{"formula": "Rb₂GeSbS₄I", "sg": "P2₁", "xc": "HSE06 hybrid DFT", "computed least direct gap [eV]": 2.75}
{"formula": "CaTi2O5", "sg": "Pmmn", "xc": "r2SCANh", "computed least direct gap [eV]": 4.52, "density [g/cm³]": 3.51, "energy above competing phases [meV/atom]": 24}
{"formula": "CsNaY₂In(O₂)F₉", "sg": "Amm2", "xc": "HSE06 hybrid DFT", "computed least direct gap [eV]": 5.62}
{"formula": "monoclinic neodymium dititanate", "sg": "P2₁", "xc": "HSE06 hybrid DFT", "remark": "4f levels left out", "computed least direct gap [eV]": 4.54}
{"formula": "CdCN2", "sg": "R-3m", "xc": "HSE06 hybrid DFT", "computed least direct gap [eV]": 3.75, "computed band gap with spin-orbit coupling [eV]": 3.63}
{"formula": "CsCu₃O₂", "sg": "P3̄m1", "xc": "HSE06 hybrid DFT", "computed least direct gap [eV]": 2.97, "density [g/cm³]": 4.36, "energy above competing phases [meV/atom]": -27}
{"formula": "AgCuB₂Se₄", "sg": "I4̄", "xc": "HSE06 hybrid DFT", "computed least direct gap [eV]": 2.64}
{"formula": "ordered Cd₀.₅Zn₀.₅Te₀.₅S₀.₅", "sg": "R3m", "xc": "HSE06 hybrid DFT", "computed least direct gap [eV]": 1.47, "density [g/cm³]": 5.16, "energy above competing phases [meV/atom]": 76}
{"formula": "PdSe2", "sg": "C2/c", "xc": "HSE06 hybrid DFT", "computed least direct gap [eV]": 0.75}
{"formula": "Cu(SCN)2", "sg": "P-1", "xc": "HSE06 hybrid DFT", "computed least direct gap [eV]": 2.24, "observed": "band gap = 1.3 eV (triclinic chain structure, powder, diffuse reflectance)"}
{"formula": "Sr(NO3)2", "sg": "Pa-3", "xc": "HSE06 hybrid DFT", "computed least direct gap [eV]": 5.98, "density [g/cm³]": 2.91, "energy above competing phases [meV/atom]": -381, "observed": "density = 2.99 g/cm³ (288 to 298 K)"}
{"formula": "Cu₂CdSiS₄", "sg": "I4̄2m", "xc": "HSE06 hybrid DFT", "computed least direct gap [eV]": 2.30, "density [g/cm³]": 4.23, "energy above competing phases [meV/atom]": -28, "observed": "Cu2CdSiS4 (Pmn21): band gap = 2.52 eV (powder, UV/Vis/NIR diffuse reflectance); Cu2CdSiS4 (orthorhombic, Pmn21): density = 4.27 g/cm³ (X-ray density)"}
{"formula": "LuCuO₂", "sg": "Pnma", "xc": "r2SCAN meta-GGA", "computed least direct gap [eV]": 2.40}
{"formula": "ZnGaO(PO4)", "sg": "Pnnm", "xc": "HSE06 hybrid DFT", "computed least direct gap [eV]": 4.74, "computed band gap with spin-orbit coupling [eV]": 4.37}
{"formula": "Cu₂AlTe₂I", "sg": "I4̄m2", "xc": "r2SCAN meta-GGA", "computed least direct gap [eV]": 1.16}
{"formula": "ScAlB2O6", "sg": "C2/c", "case": "no spin", "xc": "r2SCAN+U", "computed least direct gap [eV]": 4.95}
{"formula": "Bi2TeS2", "sg": "R3m", "xc": "HSE06 hybrid DFT", "computed least direct gap [eV]": 1.16}
{"formula": "YBiGaSbO7", "sg": "Imma", "xc": "r2SCAN meta-GGA", "computed least direct gap [eV]": 3.53}
{"formula": "Y3ScO6", "sg": "R-3", "xc": "HSE06 hybrid DFT", "computed least direct gap [eV]": 6.22}
{"formula": "KPrSnTeSe₂", "sg": "P3m1", "xc": "HSE06 hybrid DFT", "remark": "4f levels left out", "computed least direct gap [eV]": 2.14, "computed band gap with spin-orbit coupling [eV]": 1.52}
{"formula": "Cu₂BeSiS₄", "sg": "I4̄2m", "xc": "HSE06 hybrid DFT", "computed least direct gap [eV]": 2.84}
{"formula": "CsPr2LuI2O12", "sg": "P-3", "xc": "r2SCAN0", "remark": "4f levels left out", "computed least direct gap [eV]": 6.24}
{"formula": "CsMg₆Al₅Te₁₄", "sg": "P1", "xc": "HSE06 hybrid DFT", "computed least direct gap [eV]": 3.01}
{"formula": "In₃SbTe₃", "sg": "Cm", "xc": "HSE06 hybrid DFT", "computed least direct gap [eV]": 0.76}
{"formula": "Ba₂CuO₃", "sg": "Immm", "xc": "r2SCANh", "computed least direct gap [eV]": 2.41, "computed band gap with spin-orbit coupling [eV]": 2.19, "density [g/cm³]": 6.31, "energy above competing phases [meV/atom]": -19}
{"formula": "YCu₂O₄", "sg": "I4₁/a", "xc": "r2SCAN+U", "computed least direct gap [eV]": 0.69}
{"formula": "cubic yttria", "sg": "Ia3̄", "case": "treated as non-magnetic", "xc": "vdW-DF-cx", "computed least direct gap [eV]": 4.23, "observed": "Y2O3 (cubic, Ia-3): band gap = 5.6 eV"}
{"formula": "Y₄C₃", "sg": "I4̄3d", "xc": "HSE06 hybrid DFT", "computed least direct gap [eV]": 1.14}
{"formula": "Be2SeS", "sg": "P-4m2", "xc": "HSE06 hybrid DFT", "computed least direct gap [eV]": 3.63, "computed band gap with spin-orbit coupling [eV]": 3.29}
{"formula": "ordered K₀.₂₅Na₀.₇₅TaSi₂O₇", "sg": "P1", "xc": "HSE06 hybrid DFT", "computed least direct gap [eV]": 6.01, "computed band gap with spin-orbit coupling [eV]": 5.90}
{"formula": "Mo2SiSe4S2", "sg": "P-3m1", "xc": "HSE06+D3", "computed least direct gap [eV]": 1.74, "density [g/cm³]": 6.08, "energy above competing phases [meV/atom]": 15}
{"formula": "Tl₂GaGe₂Si₂BO₁₂", "sg": "I4̄", "xc": "HSE06 hybrid DFT", "computed least direct gap [eV]": 5.41}